PBE run on zirconium disilicide(001) surface [Cmcm], 3.7 Å thick film finished: mean density of states in a window of roughly ±0.2 eV centred on E_F = 0.562 states/eV per atom
r2SCAN run on titanium aluminide(11-20) surface [P-6m2], 7.1 Å thick film finished: mean density of states in a window of roughly ±0.2 eV centred on E_F = 0.739 states/eV per atom
PBEsol run on HfMoSi [Pnma], (010) surface, 5.2 Å film finished: mean density of states in a window of roughly ±0.2 eV centred on E_F = 0.933 states/eV per atom
revPBE run on RhPd(110) surface [P4/mmm], 11.5 Å thick film finished: mean density of states in a window of roughly ±0.2 eV centred on E_F = 1.856 states/eV per atom
vdW-DF-cx run on NbSSe [R3m], isolated sheet, number of layers: 4 finished: mean density of states in a window of roughly ±0.2 eV centred on E_F = 0.907 states/eV per atom
PBE+D3(BJ) run on Al [Fm-3m], (110) surface, 9.9 Å film finished: mean density of states in a window of roughly ±0.2 eV centred on E_F = 0.522 states/eV per atom
revPBE run on PdInSn [P3m1], (11-20) surface, 8.6 Å film (remark: doubtful) finished: mean density of states in a window of roughly ±0.2 eV centred on E_F = 0.471 states/eV per atom
PW91 run on copper, (111) surface slab, slab thickness of about 10 Å finished: mean density of states in a window of roughly ±0.2 eV centred on E_F = 0.316 states/eV per atom
PBEsol run on cobalt [Fm-3m] finished: mean density of states in a window of roughly ±0.2 eV centred on E_F = 1.142 states/eV per atom, mean carrier speed at the Fermi energy = 3.741 10⁵ m/s, spin polarization around the Fermi energy = -73.82 %, highest spin magnetic moment among all atomic sites = 1.612 Bohr magnetons [measured: Co (cubic close-packed (fcc), nanocrystalline, Fm-3m): ordered moment = 1.8 μB (film, 21.6 nm, for Co, 300 K, SQUID magnetometry)]
optB88-vdW run on PbGe [F-43m] finished: mean density of states in a window of roughly ±0.2 eV centred on E_F = 0.206 states/eV per atom, mean carrier speed at the Fermi energy = 8.061 10⁵ m/s
r2SCAN run on rutile vanadium dioxide(100) surface [P42/mnm], 6.8 Å thick film finished: mean density of states in a window of roughly ±0.2 eV centred on E_F = 0.342 states/eV per atom, spin polarization around the Fermi energy = 100 %, highest spin magnetic moment among all atomic sites = 1.540 Bohr magnetons
PBE run on Ge4Si3C [P3m1] (remark: doubtful) finished: mean density of states in a window of roughly ±0.2 eV centred on E_F = 0.067 states/eV per atom